Calculated properties

Crystal & Space group & Case & observed & Theory & Remark & Calculated energy band gap [eV] \\
\hline
Zr$_{2}$IrAu & #26 & on the lattice of Zr2NiAu & - & HSE & - & 0.0 \\
Nb$_{2}$VSe$_{4}$Te$_{2}$ & #156 & - & - & r2SCAN+D3(BJ) & - & 0.0 \\
Ga6As3P2Sb & Cm & +1% uniaxial strain along [001] & - & LC-ωPBE & - & 5.0 \\
Ti$_{4}$S$_{5}$Se$_{2}$Te & #156 & - & - & r2SCAN+D3(BJ) & - & 0.0 \\
lanthanum yttriate & #187 & -0.8% biaxial strain in the (0001) plane & - & RS-DDH & - & 4.1 \\
AgAu$_{3}$Al$_{4}$O$_{8}$ & #166 & - & - & r²SCAN & - & 1.1 \\
zinc monoxide & #160 & - & ZnO (phase not stated): band gap 3.2 eV (near room temperature) & GGA-PBEsol & - & 0.6 \\
SrCuSCl & P4/nmm & - & - & HSE & - & 2.3 \\
Rb$_{2}$ZrI$_{3}$Br$_{3}$ & #166 & at 1 GPa & - & DD-r2SCANH & - & 3.6 \\
MgNi$_{2}$O$_{5}$ & #63 & spins ferromagnetic & - & GAM & - & 0.0 \\
AuCuIn$_{2}$O$_{2}$Se$_{2}$ & #115 & on the lattice of AuCuBi2O2Se2 & - & sX-LDA & - & 0.0 \\
Pt$_{3}$TeSe$_{5}$ & #146 & - & - & HSE06+D3(BJ) & - & 0.0 \\
Li7TaO6 & R3 & +4.5% shear strain between [11-20] and [1-100] & - & HSE & - & 6.1 \\
Y$_{5}$HfN$_{6}$ & #12 & at 10 GPa & - & r²SCAN & - & 0.0 \\
SnSi$_{5}$N$_{8}$ & #82 & on the lattice of GeSi5N8 & - & GGA-PBEsol & - & 3.6 \\
NbGeAs & P4/nmm & - & - & LDA (VWN) & - & 0.0 \\
iron monoboride & #62 & no spin & FeB (Pnma): band gap 0 eV (a metal, no gap) & GGA-PBEsol & - & 0.0 \\
Mg$_{2}$Hg$_{5}$STe$_{6}$ & #8 & - & - & mTASK & - & 0.8 \\
Cu$_{4}$Hg$_{2}$SiGeS$_{4}$Se$_{4}$ & #1 & -0.8% biaxial strain in the (010) plane & - & HSE & - & 1.1 \\
Mg$_{2}$Cu$_{3}$ZnS$_{6}$ & #10 & - & - & r2SCAN+D3(BJ) & - & 0.0 \\
BaSrZr$_{2}$O$_{6}$ & #160 & at 10 GPa & - & HISS+SOC & doubtful: the cell's symmetry or starting geometry may have kept it from a lower structure & 5.8 \\
K$_{4}$Pb$_{4}$As$_{2}$SbP & #8 & - & - & HSE & - & 0.7 \\
rubidium tribromoplumbate & #62 & on the lattice of CsPbBr3 & - & SCAN & - & 3.2 \\
BaSrNb4O12 & P2/m & - & Sr0.5Ba0.5Nb2O6 (tetragonal tungsten bronze, P4bm): band gap 3.26 eV (ceramic, spectroscopic ellipsometry) & HSE & - & 4.1 \\
CdMnSe$_{2}$ & #8 & +0.8% biaxial strain in the (001) plane & - & PBE0 & - & 2.8 \\
C2ZnN2Se2 & C2/m & at 0.5 GPa & - & r2SCAN+D3(BJ) & - & 1.5 \\
MgHg$_{3}$S$_{4}$ & #160 & +0.8% biaxial strain in the (0001) plane & - & AM05 & doubtful: the gap is so narrow that the bands may be crossed or inverted & 0.1 \\
BaMnAs & #129 & at 4.5 GPa & - & HSE & doubtful: it relaxed to a cell whose proportions differ from the given one's by over 8% & 0.0 \\
epsilon-molybdic anhydride & - & -3% uniaxial strain along [100] & unstrained MoO3 (α): band gap 3.0 eV (approximate, reported values vary from 2.7 to 3.2 eV) & M08-SO & - & 5.6 \\
Ag$_{12}$Sn$_{2}$BiP & #139 & - & - & BEEF-vdW & - & 0.0 \\
NaAlSe$_{2}$ & #122 & +1.6% uniaxial strain along [110], other dimensions held & - & DFT-LDA & - & 2.3 \\
Y$_{3}$ScO$_{6}$ & #146 & +1.6% uniaxial strain along [0001] & - & GGA-PBEsol & - & 4.6 \\